Computed values

Q: What does DD-r2SCANH with spin-orbit coupling give for Ba3SbBO3 (space group P6_3/mmc, hexagonal)?
A: The calculated bandgap energy is 2.90 eV.

Task: estimate the r2SCAN, from the optical spectrum result for Heusler Cu2HfAl (space group Fm-3m).
Answer: Drude plasma frequency 5.82 eV

Task: estimate the DFT-HSE06 result for wolframite InTaO4 (space group P2/c).
Answer: calculated minimum vertical gap between the valence and conduction bands 5.49 eV

Q: What does r2SCAN+rVV10 give for rhombohedral boron monosulfide?
A: The atomic volume is 13.7 A^3/atom.

Task: estimate the Boltzmann equation in r2SCAN+U result for NiGeO2 (space group P1) (remark: without scattering by spins).
Answer: r2SCAN+U Boltzmann-transport phonon thermal conductivity anisotropy factor (highest/lowest direction) at room temperature 3.28, lowest directional κ_L at room temperature (r2SCAN+U, phonon BTE) 1.19 W/(m·K) and κ_l,avg at room temperature from r²SCAN+U 2.75 W/(m·K)

Q: What does DFT-r2SCAN give for the (102) surface of SbO(AsO4) (space group P212121)?
A: The surface formation energy is 1.08 J/m².

Q: What does DFT-HSE06 give for Ruddlesden–Popper Sr3Ti2O7 (space group I4/mmm, tetragonal)?
A: The calculated minimum vertical gap between the valence and conduction bands is 3.76 eV, the mass density is 5.09 g/cm³ and the formation energy with respect to competing phases is -2 meV per atom.

Task: estimate the DFT-PBEsol result for Ba3Al3N5 (space group P-1, triclinic) (temperature: 300).
Answer: largest principal value of the PBEsol BTE lattice thermal conductivity tensor at room temperature 4.28 W/(m·K), average κ_L at room temperature without isotope scattering (PBEsol, phonon BTE) 3.73 W/(m·K), PBEsol-BTE ratio of four-phonon to total scattering for heat-transporting modes at room temperature 6.0 %, Λ_50 (PBEsol phonon BTE, 300 K) 54.9 nm, lattice thermal conductivity along the a axis at room temperature from the Boltzmann transport equation with the PBEsol functional 3.54 W/(m·K) and lattice thermal conductivity along the b axis at room temperature from the Boltzmann transport equation with PBEsol 3.70 W/(m·K)

Task: estimate the r2SCAN+rVV10 result for Ca4PdO6 (space group R-3c).
Answer: E_f -2.60 eV/atom

Task: estimate the DFT-r2SCAN result for the (10-10) surface of Mo9Se11 (space group P63/m).
Answer: work function φ 5.45 eV

Q: What does DFT-r2SCAN give for the (010) surface of CuGaTeS (space group Cc)?
A: The surface formation energy is 0.39 J/m².

Q: What does DFT-r2SCAN give for TiNi6Ga (space group P4/mmm, tetragonal) (remark: the magnetic order is undecided)?
A: The largest atomic magnetic moment is 0.20 μB, the magnetic polarization J is 0.08 T, the unsigned degree of spin polarisation at E_F is 71 % and the energetic preference for ferromagnetism over the lowest-lying alternative ordering is 2 meV per magnetic atom.

Q: What does r2SCAN+rVV10 give for a (20-1)-oriented surface of holmia (space group C2/m, monoclinic)?
A: The surface formation energy is 1.17 J/m².

Task: estimate the r2SCAN+rVV10 result for InGeTe3 (space group R-3, rhombohedral) (temperature: 300).
Answer: max. principal κ_L (300 K, BTE, r2SCAN) 2.31 W/(m·K), direction-averaged phonon thermal conductivity of the isotopically pure crystal at room temperature from the Boltzmann transport equation with r2SCAN 1.79 W/(m·K), relative weight of four-phonon processes in the scattering of heat-conducting phonons at room temperature (r2SCAN Boltzmann transport) 6.4 %, phonon MFP at 50% of cumulative κ_L at room temperature from the Boltzmann transport equation with r2SCAN 37.0 nm, lattice thermal conductivity κ_a at room temperature from r2SCAN BTE calculations 2.31 W/(m·K) and b-axis κ_l at room temperature obtained by solving the BTE with the r²SCAN functional 2.31 W/(m·K)
Experiment gives it a thermal conductivity of 1.083 W/(m K) (polycrystal, 300 K, less the electrons' part, total conductivity less the Wiedemann-Franz electronic part).

Task: estimate the rev-vdW-DF2 result for BeHCl (space group Cmc2_1, orthorhombic).
Answer: atomic volume 14.3 A^3/atom

Q: What does Boltzmann equation in r2SCAN give for Mg2ZnAs2 (space group P3m1, trigonal)?
A: The off-diagonal fraction κ_OD/κ_L at room temperature (BTE, r2SCAN) is 11.95 %, the κ_L,max/κ_L,min at room temperature (r2SCAN, BTE) is 1.73, the 300 K lattice thermal conductivity (LTC) in the lowest-κ direction from r2SCAN Boltzmann transport calculations is 1.20 W/(m·K), the ⟨Γ/ω⟩ (phonon BTE, r2SCAN, 300 K) is 4.11 % and the average lattice thermal conductivity at room temperature (r2SCAN) is 1.8 W/(m·K).